First-principles data

Th3Ge2 (P4/mbm), (001)-plane biaxial strain: -2.25% by PET-OMat-S (machine-learned potential) (remark: without LO-TO splitting) -> highest phonon wavenumber at q = 0 (without LO–TO splitting) 188 cm^-1
CsCl-type ZrCu by RPBE (remark: doubtful: it includes the strain energy of another functional's geometry) -> ΔH_f -0.11 eV atom⁻¹
AgCuNiSn (F-43m) by PBEsol -> electronic density of states near the Fermi level (within about 0.2 eV) 0.458 states/eV per atom, average band velocity magnitude at E_F 7.140 10⁵ m/s
MgZn2S2Se (P3m1), +3% biaxial strain in the (0001) plane, other dimensions held by PBE (remark: without LO-TO splitting) -> highest phonon wavenumber at q = 0 (without LO–TO splitting) 322 cm^-1
YInN2 (Pm) by PET-OMat-S (machine-learned potential) -> volume 13.9 Å^3/atom
Nb2HfN3 (P-3m1) by PBEsol -> mass density 10.44 g cm⁻³, average distance from each atom to its closest neighbor 2.205 Å, unit cell dimension a 3.115 Å, unit-cell parameter c 7.690 Å, mean bond length between the Hf site and its 6 nearest neighbours 2.219 Å
Sr2RuSnO6 (I4/m) by MACE-MPA-0 (machine-learned potential) (remark: not the ground state; without LO-TO splitting) -> highest phonon wavenumber at q = 0 (without LO–TO splitting) 681 cm^-1
SnAg2BaSe4 (I222), +3% strain applied along the [001] axis by r2SCAN+rVV10 -> computed minimum vertical band gap 0.638 eV
GeC7 (P-43m), (001) biaxial strain, ε_∥ = +1%, ε_⊥ = 0 by PBEsol -> computed band-gap energy 2.10 eV
AlCu (R-3m), on the lattice of NiCu by PBE -> electronic density of states near the Fermi level (within about 0.2 eV) 0.306 states/eV per atom, average band velocity magnitude at E_F 7.156 10⁵ m/s
ordered InAs0.5Sb0.5 (P-4m2) by PBEsol -> lowest Γ-point phonon frequency excluding acoustic modes (imaginary reported as negative) 40.67 cm^-1
NbRuO4 (Cmmm) by PBEsol -> mass density 6.471 g cm⁻³, average distance from each atom to its closest neighbor 1.997 Å, unit cell dimension a 6.497 Å, length of lattice vector b 6.595 Å, unit-cell parameter c 3.090 Å, mean bond length between the Ru site and its 6 nearest neighbours 1.997 Å
CuI-V by GW (G0W0 from PBE) -> computed minimum vertical band gap 2.360 eV [measured: CuI (γ, zincblende, F-43m): band gap = 3.12 eV (direct)]
In6P3As2Sb (P3m1), (0001)-plane biaxial strain: -1% by PBEsol -> unit cell dimension a 4.237 Å, unit-cell parameter c 21.17 Å, mass density 5.314 g cm⁻³, average distance from each atom to its closest neighbor 2.579 Å, smallest first-neighbour distance of phosphorus 2.530 Å, distance from P to its farthest first-shell neighbor 2.576 Å
Si2CN4 (Aea2) by PET-OMAD-S (machine-learned potential) -> volume 13.4 Å^3/atom
InAuBa2Cl8 (P4mm) by PBE+D3(BJ) -> ΔH_f -1.60 eV atom⁻¹
Sn2ZnNi (P-3m1) by SevenNet-l3i5 (machine-learned potential) (remark: without LO-TO splitting) -> highest phonon wavenumber at q = 0 (without LO–TO splitting) 211 cm^-1
orthorhombic SnAg3 by PBEsol -> volume 18.1 Å^3/atom [measured: volume = 18.49 Å³/atom (diffraction)]
Pd3PtGe2Si2 (Pm), under 6 GPa pressure by PBEsol -> volume 14.8 Å^3/atom
Na2HgGeO4 (Pmm2), at 4.5 GPa by PBE0 -> computed minimum vertical band gap 1.865 eV
Y3InC (Pm-3m) by PBE -> computed band-gap energy 0.00 eV
Si7C (Amm2), (001)-plane biaxial strain: -2.4% by MS2 -> electronic density of states near the Fermi level (within about 0.2 eV) 0.045 states/eV per atom
Er2CoGe2 (C2/m) by PBE -> ΔH_f -0.76 eV atom⁻¹
SiO2 (C2) by PBE -> unit cell dimension a 7.664 Å, length of lattice vector b 12.06 Å, unit-cell parameter c 4.960 Å, mass density 1.903 g cm⁻³, average distance from each atom to its closest neighbor 1.628 Å, interaxial angle β in the conventional cell 113.7 degrees [measured: SiO2 (phase not stated): density = 2.65 g/cm³ (crystalline)]